First-principles data

compound	symmetry	system	functional	result	experiment
La2Mo3O12	C2/c	-	r²SCAN+U	calculated VBM–CBM gap 4.1 eV	band gap 3.6 eV (crystalline La2Mo3O12 with isolated MoO4 tetrahedra, powder, diffuse reflectance)
CaSc3AsSe3	Pm-3m	-	r2SCAN	ρ × λ 16.9 10⁻¹⁶ Ω m²; resistivity × electron MFP, best axis 16.9 10⁻¹⁶ Ω m²; ρλ along the worst axis 16.9 10⁻¹⁶ Ω m²; charge-current spin polarization P_j (majority spin positive) 0.00 %	-
Ga2TeSe2	I41md	-	strained cells' levels (r²SCAN, without spin-orbit coupling)	electron deformation potential 0.8 eV	-
Sc3N2S	P63/mmc	-	r²SCAN+rVV10	rigidity modulus 127 GPa; Young's modulus E 305 GPa	-
SrAgTeF	P4/nmm	-	strained cells' stresses (r²SCAN+rVV10)	longitudinal elastic constant supplied to AMSET 88 GPa	-
Ba2As2O7	P-1	-	PBE0	magnetic moment 0.0 μ_B/atom	-
Ti2CN	R-3m	-	linear response in r²SCAN	electron-phonon interaction constant λ 0.46	-
ZrPd2	I4/mmm	(001) slab	r²SCAN+rVV10	workfunction 4.6 eV	-